DFT results

r²SCAN+rVV10 run on Bi2 Ge1 Te4 (space group P-3m1) (remark: without LO-TO splitting) finished: ω_max(Γ) = 155 1/cm; vs experiment: Bi2 Ge1 Te4 (R-3m): highest zone-centre phonon = 152 cm⁻¹ (single crystal, 300 K, Raman scattering)
r²SCAN+rVV10 run on Cl1 O4 Ta1 (space group P21) (remark: without LO-TO splitting) finished: ω_max(Γ) = 946 1/cm
r2SCAN run on CsCeCuS3 (space group Cmcm) (remark: without LO-TO splitting) finished: ω_max(Γ) = 320 1/cm
r2SCAN run on N3 Na1 (space group Cm) (remark: without LO-TO splitting) finished: ω_max(Γ) = 2202 1/cm